Calculated properties

Crystal & Symmetry & Case & experiment & Theory & Result \\
\hline
PbK$_{2}$GeBr$_{6}$ & #146 & under 1.5 GPa pressure & - & HSE & lattice constant a 7.823 Å; lattice constant c 19.09 Å; density 4.124 g/cm³; mean distance to the nearest neighbour 2.877 Å; shortest distance from Pb to its first shell of neighbours 2.969 Å; longest distance from Pb to its first shell of neighbours 2.977 Å \\
Cs3Br2Cl & Cmcm & - & - & r²SCAN & lattice constant a 14.93 Å; lattice constant b 8.586 Å; lattice constant c 8.750 Å; density 3.517 g/cm³; mean distance to the nearest neighbour 3.573 Å \\
diamond cubic elemental lead & - & - & Pb (cubic close-packed, Fm-3m): density 11.3 g/cm³ & r²SCAN & lattice constant a 6.951 Å; density 8.194 g/cm³; mean distance to the nearest neighbour 3.010 Å; mean distance from Pb to its 4 nearest neighbours 3.010 Å \\
ordered Zr$_{0.25}$Ti$_{0.75}$Te$_{2}$ & #166 & - & - & r2SCAN+D3(BJ) & lattice constant a 7.629 Å; lattice constant c 20.70 Å; density 5.994 g/cm³; mean distance to the nearest neighbour 2.786 Å; shortest distance from Te to its first shell of neighbours 2.775 Å; longest distance from Te to its first shell of neighbours 2.864 Å \\
Hf$_{2}$Ba$_{3}$O$_{7}$ & #139 & - & - & r²SCAN & lattice constant a 4.174 Å; lattice constant c 21.81 Å; density 7.700 g/cm³; mean distance to the nearest neighbour 2.253 Å; shortest distance from Ba to its first shell of neighbours 2.654 Å; longest distance from Ba to its first shell of neighbours 2.954 Å \\
wurtzite beryllium monoxide & - & - & a = 2.698, c = 4.377 Å (bromellite (zincite type), 299 K, X-ray diffraction), density 3.01 g/cm³ (α) & r²SCAN & lattice constant a 2.690 Å; lattice constant c 4.370 Å; density 3.032 g/cm³; mean distance to the nearest neighbour 1.643 Å; shortest distance from Be to its first shell of neighbours 1.643 Å; longest distance from Be to its first shell of neighbours 1.651 Å \\
TiCaF$_{5}$ & #15 & - & b = 6.614 Å (single crystal, X-ray diffraction, on the paper's own axes) & HSE & lattice constant a 9.105 Å; lattice constant b 6.628 Å; lattice constant c 7.711 Å; density 2.881 g/cm³; mean distance to the nearest neighbour 1.994 Å; β of the conventional cell 115.0 ° \\
Ni6Zn2C & Fm-3m & - & - & r²SCAN & lattice constant a 7.226 Å; density 8.714 g/cm³; mean distance to the nearest neighbour 2.010 Å \\